r2SCAN+rVV10 gives Pb2KCsO3 (C2) a theoretical bandgap of 2.02 eV. OFR2 gives ScGeSe3 (Cmc21) (-0.5% biaxial strain in the (010) plane) a density of states within about 0.2 eV of the Fermi energy of 0.255 states/eV per atom. SevenNet-l3i5 (machine-learned potential) gives Pb2AcAgSe4 (I4/mmm) a C44 of 12.49 GPa, a ν_VRH of 0.308, a longitudinal sound speed in the polycrystalline material of 2.960 km s⁻¹, a polycrystalline shear wave velocity of 1.560 km s⁻¹ and a θD from elastic constants of 168.4 K. vdW-DF3-opt2 gives Zn2Al2Se3Te2 (P-3m1) a CBM effective mass of 0.28 m_e. DFT-HSE06 gives Zr2VMo (Fm-3m) (remark: not the ground state; doubtful) a heat of formation of -0.09 eV atom⁻¹. PBEsol+U predicts that ramsdellite titania (under 10 GPa pressure) has a volume per atom of 10.5 Å3/atom. In the lab, TiO2 (Pnma) at ambient pressure shows a volume of 11.43 Å³/atom (diffraction). DFT-r2SCAN gives HgHfPd (P4/nmm) a lowest zone-center optical phonon frequency (negative if imaginary) of 50.27 cm^-1. AM05 predicts that RuHf2 (P4/mmm) has a density of states within about 0.2 eV of the Fermi energy of 0.721 states/eV per atom. DFT-PBEsol gives PbZr2Ba3O9 (P-3m1) ((0001) in-plane biaxial strain of -2.25%, no out-of-plane cell relaxation) (remark: without LO-TO splitting) a highest Γ-point phonon frequency of 828 cm^-1. DFT (LDA) predicts that SnHfS2Te2 (P-3m1) has a C33 of 52.32 GPa, a C44 of 20.25 GPa and a ν_VRH of 0.259. SevenNet-0 (machine-learned potential) predicts that Mo3TaNb2 (P2/m) (remark: without LO-TO splitting) has a highest Γ-point phonon frequency of 187 cm^-1. DFT-HSE06 predicts that AgLaAs (P-6m2) has a theoretical bandgap of 0.00 eV.